First-principles data

NaBiPI (R3m) was studied in LDA (remark: without LO-TO splitting), where its maximum zone-center phonon frequency (no LO-TO splitting) equals 268 cm^-1.
ordered Sn₀.₅Si₀.₅O₂ (Cmmm, orthorhombic) (under uniaxial strain of +0.5% in the [100] direction) was studied in r2SCAN, where its strain energy equals 0.281 meV atom⁻¹ and its uniaxial tensile stress (negative in compression) equals 2.158 GPa.
Within PBEsol, ordered In₀.₄Al₀.₆P (Imm2, orthorhombic) (-1% (100) biaxial strain) (remark: doubtful) is found to have a ⟨ε_∞⟩ of 9.229.
Within PBEsol, cubic perovskite barium titanate (under uniaxial strain of +0.5% in the [110] direction) is found to have a lowest zone-center optical phonon frequency (negative if imaginary) of -207.2 cm^-1.
Within r2SCAN+rVV10, Rb₃Ca₂Cl₇ (I4/mmm, tetragonal) (+2% (110) biaxial strain) is found to have an electron band mass of 0.46 mₑ.
β-molybdenum diboride (R3̄m, rhombohedral) was studied in PET-OMat-S (machine-learned potential), where its total energy with respect to the P63/mmc structure equals -3.29 meV atom⁻¹.
MgHg₃Zn₂O₆ (P3m1, trigonal) was studied in vdW-DF-cx, where its formation energy equals -1.18 eV per atom.
Ga₄Al₃PAs₆ (R3m, rhombohedral) (under 1.5 GPa) was studied in PBEsol, where its lattice parameter a equals 3.963 Å, its lattice constant c equals 67.91 Å, its volumetric mass density equals 4.533 g/cm^3 and its average nearest-neighbor distance ⟨d_NN⟩ equals 2.418 Å.
Within GFN1-xTB (tight binding), TiMoS₂Se₂ (P3m1, trigonal) (remark: doubtful: it relaxed to a cell whose proportions differ from the given one's by over 8%) is found to have a density of states N(E) averaged over approximately E_F ± 0.4 eV of 0.451 states/eV per atom.
Within revTPSS, magnesium peroxide (MgO₂) (I4₁/amd, tetragonal) (remark: doubtful: it includes the strain energy of another functional's geometry) is found to have a formation energy of -0.79 eV per atom. In experiments on MgO2 (Pa-3), the formation enthalpy is -148.9 kcal/mol (298 K).
Within PBE, a 2D form of CaSnO₂ (isotropic in-plane strain of -0.8%) is found to have a strain energy of 0.862 meV atom⁻¹ and an average in-plane stress σ_2D (+ tensile, − compressive) of -0.369 N/m.
Within PBE, ordered Ga₀.₅Al₀.₅As₀.₅Sb₀.₅ (P3m1, trigonal) (uniaxial strain ∥ [11̄00]: +3.6%, transverse dimensions constant) is found to have a lowest zone-center optical phonon frequency (negative if imaginary) of 49.72 cm^-1.
SnGe₂C (P3m1, trigonal) was studied in LDA, where its formation energy equals 0.50 eV per atom.
Gd₃Pt₂Ga₉ (Immm, orthorhombic) was studied in PBE+U, where its lattice parameter a equals 4.257 Å, its lattice parameter b equals 10.13 Å and its lattice constant c equals 12.40 Å.
TiZr₂O₆ (Immm, orthorhombic) (under 3 GPa) was studied in rigid-ion Morse (force field), where its volume equals 10.6 Å3/atom.
KAg₃Se₂ (C2/m, monoclinic) was studied in r2SCAN, where its volume equals 24.2 Å3/atom. Measurements on it find a volume of 23.98 Å³/atom (diffraction).
Within HSE06@PBE, Cs₂BaPbCl₆ (P4/mmm, tetragonal) (under 2 GPa) is found to have a computed min. direct gap of 3.323 eV.
ST12 germanium (under uniaxial strain of +0.75% in the [110] direction) was studied in PBE, where its lattice parameter a equals 6.033 Å, its lattice constant c equals 7.154 Å, its volumetric mass density equals 5.559 g/cm^3, its average nearest-neighbor distance ⟨d_NN⟩ equals 2.523 Å, its minimum first-shell distance around Ge equals 2.523 Å and its longest center-to-vertex distance in the Ge coordination polyhedron equals 2.554 Å. In the lab, Ge (γ, tP12, P43212) shows a density of 5880 kg/m³ (metastable, decompressed from high pressure). In the lab, unstrained Ge (γ-Ge, tetragonal, P43212) shows a = 5.93, c = 6.98 Å (decompressed from β-Ge).
Within r2SCAN, AgAl (Pm, monoclinic) (-1.5% (001) biaxial strain) is found to have a lattice parameter a of 5.513 Å, a lattice parameter b of 2.891 Å, a lattice constant c of 8.124 Å, a volumetric mass density of 6.920 g/cm^3, an average nearest-neighbor distance ⟨d_NN⟩ of 2.728 Å and a minimum first-shell distance around Ag of 2.716 Å.
HfMoS3Te (P3m1) was studied in PBE+D3(BJ), where its density of states N(E) averaged over approximately E_F ± 0.2 eV equals 0.576 states/eV per atom, its direction-averaged ω_p equals 2.566 eV, its free-carrier plasma energy in the ab plane equals 3.138 eV, its free-carrier plasma energy in the c direction equals 0.231 eV, its direction-averaged ρλ equals 26.74 10⁻¹⁶ Ω m² and its in-plane ρλ product equals 17.97 10⁻¹⁶ Ω m².
Within rSCAN, CoNiGe2 (Pmn21) (+2.25% shear strain between [001] and [010]) is found to have a density of states N(E) averaged over approximately E_F ± 0.2 eV of 0.317 states/eV per atom.
ordered GeS₀.₅Se₀.₅ (Amm2, orthorhombic) was studied in HSE06, where its computed band-gap energy equals 0.88 eV. As measured, GeS0.5Se0.5 (alloy, Pnma) has a band gap of 1.38 eV (polarised absorption and photoreflectance).
spinel MnRh₂O₄ (+2.4% (001) biaxial strain) was studied in PBEsol, where its volumetric mass density equals 6.816 g/cm^3, its average nearest-neighbor distance ⟨d_NN⟩ equals 2.039 Å, its minimum first-shell distance around Rh equals 2.042 Å, its longest center-to-vertex distance in the Rh coordination polyhedron equals 2.058 Å and its ε_⊥ (normal to the (001) plane) equals -3.104 %.
Within LDA, KCuZrS₃ (Cmcm, orthorhombic) (+1% (100) biaxial strain) is found to have a volume of 20.1 Å3/atom.
Within PBE+D3(BJ), CuH4GaO4 (P2/m) is found to have a volumetric mass density of 3.955 g/cm^3, an average nearest-neighbor distance ⟨d_NN⟩ of 1.204 Å, a lattice parameter a of 4.530 Å, a lattice parameter b of 3.159 Å, a lattice constant c of 5.910 Å and an interaxial angle β in the conventional cell of 92.41 °.
PbSnSTe (Amm2, orthorhombic) was studied in rev-vdW-DF2, where its lattice parameter a equals 4.490 Å, its lattice parameter b equals 4.373 Å, its lattice constant c equals 11.99 Å, its volumetric mass density equals 6.848 g/cm^3 and its average nearest-neighbor distance ⟨d_NN⟩ equals 2.820 Å.
A 2D form of ordered InTe₀.₅Se₀.₃₇₅S₀.₁₂₅ was studied in PBE0@PBE, where its computed min. direct gap equals 2.442 eV.
Within r2SCAN+SOC, ZrTaSi2 (Pmm2) (at 2.5 GPa) is found to have a density of states N(E) averaged over approximately E_F ± 0.4 eV of 0.430 states/eV per atom.
Within PET-OMat-S+D3(BJ) (machine-learned potential), AsTaBr₈ (P2/m, monoclinic) is found to have a volume of 29.8 Å3/atom.
PbGePBr (Pmn2₁, orthorhombic) (-2% (010) biaxial strain) was studied in HSE06@PBE, where its computed band-gap energy equals 0.63 eV.
Within PBE, BaRu₂P₂ (I4/mmm, tetragonal) is found to have a formation energy of -0.96 eV per atom.
MnRu₃ (P4/mmm, tetragonal) (fixed MnFe₃ cell) was studied in PBEsol, where its computed band-gap energy equals 0.00 eV.